Simulation summary

MACE-MPA-0 (machine-learned potential) gives In₃AuAl₃Ge₂ in P6̄2m, No. 189 a bulk modulus of 57 GPa.

MACE-MPA-0 (machine-learned potential) predicts that CsAgZnSe₂ in Cmme, No. 67 has a bulk modulus of 17 GPa.

PET-OMat-S (machine-learned potential) predicts that Pt₃Ni₅Ge₃Si₅ in Cm, No. 8 has a bulk modulus of 153 GPa.

MACE-MPA-0 (machine-learned potential) predicts that NiCu3Al4 in Cmmm (remark: doubtful: it relaxed to a cell whose proportions differ from the given one's by over 8%) has a bulk modulus of 128 GPa.

WC predicts that Rb₂TaBr₆ in Fm3̄m, No. 225 has a bulk modulus of 15 GPa.

PET-OMAD-S (machine-learned potential) gives Sn₅Ge₆C in P3m1, No. 156 a bulk modulus of 53 GPa.

r²SCAN gives Ca4NiS6 in R-3c a bulk modulus of 50 GPa.

r²SCAN gives Ca2CdO3 in Immm a bulk modulus of 125 GPa.

PET-OMat-S (machine-learned potential) predicts that Ag₄In₃Sn₃ in P3m1, No. 156 has a bulk modulus of 50 GPa.

GGA-PBEsol predicts that Li₅CoSeO₂ in P4/mmm, No. 123 has a bulk modulus of 53 GPa.

MACE-MPA-0 (machine-learned potential) predicts that Ba₂CdWO₆ in Fm3̄m, No. 225 (fixed Ba₂MnWO₆ cell) has a bulk modulus of 138 GPa.

MACE-MPA-0 (machine-learned potential) gives Sc₆AsP₄Bi in C2/m, No. 12 a bulk modulus of 87 GPa.

PET-OMat-S (machine-learned potential) predicts that Ba₃AsClBr₂ in P4/mmm, No. 123 has a bulk modulus of 25 GPa.

r²SCAN predicts that CsPbI3 in Cmcm has a bulk modulus of 15 GPa. In experiments on CsPbI3 (orthorhombic Pnma), the bulk modulus is 27.7 GPa (298 K, synchrotron XRD).

GGA-PBEsol gives Cu2MnZrS4 in Fmm2 a bulk modulus of 79 GPa.

r²SCAN predicts that V₇Ni in Im3̄m, No. 229 has a bulk modulus of 200 GPa.

r²SCAN gives Ru₂RhNiAl₄ in P4mm, No. 99 a bulk modulus of 205 GPa.

SevenNet-l3i5 (machine-learned potential) gives Cd3Zn4Te7 in Cm a bulk modulus of 40 GPa.

MACE-MPA-0 (machine-learned potential) predicts that Cd₃Be₃Se₂Te₄ in Cm, No. 8 has a bulk modulus of 51 GPa.

HSE gives copper aluminium disulphide in P4₂/m, No. 84 (remark: doubtful: the cell may not be fully relaxed) a bulk modulus of 2 GPa. When CuAlS2 (chalcopyrite, I-42d) is measured, the bulk modulus is 94 GPa.

SevenNet-0 (machine-learned potential) gives MgAl₂ZrO₆ in P3̄m1, No. 164 a bulk modulus of 170 GPa.

GGA-PBEsol gives NaLi₃ZrSe₂S₂ in Cmm2, No. 35 a bulk modulus of 21 GPa.

SevenNet-l3i5 (machine-learned potential) gives Ta₂RuCo in P4/mmm, No. 123 a bulk modulus of 254 GPa.

MACE-MPA-0 (machine-learned potential) predicts that CoNi₃Fe₂ in P3m1, No. 156 has a bulk modulus of 178 GPa.

GGA-PBEsol predicts that Ga2SeTe2 in Imm2 has a bulk modulus of 27 GPa. Experiment gives Ga2SeTe2 (defect zincblende, periodic 2D vacancy structures, F-43m) a bulk modulus of 45 GPa (powder, 300 K, high-pressure X-ray diffraction in diamond anvil cell).

PET-MAD-S 1.6 (machine-learned potential) gives In₃Ga₃AsN₅ in Pm, No. 6 a bulk modulus of 120 GPa.

GGA-PBEsol predicts that IrPtNi₂Al₄ in I4mm, No. 107 has a bulk modulus of 194 GPa.

SevenNet-l3i5 (machine-learned potential) predicts that Cu3Se2 in R32 has a bulk modulus of 69 GPa.

PET-OMAD-S (machine-learned potential) predicts that MgCd₂Sn₂Se₅ in R3̄m, No. 166 (ordered R3̄m structure with 20% unlike-atom pairs) has a bulk modulus of 59 GPa.

MACE-MPA-0 (machine-learned potential) predicts that MgPd6Ga in P4/mmm has a bulk modulus of 122 GPa.

GGA-PBEsol gives CoAg₇ in Fm3̄m, No. 225 (fixed CoPd₇ cell) a bulk modulus of 228 GPa.

GGA-PBEsol gives AgTl5 in P4/mmm a bulk modulus of 40 GPa.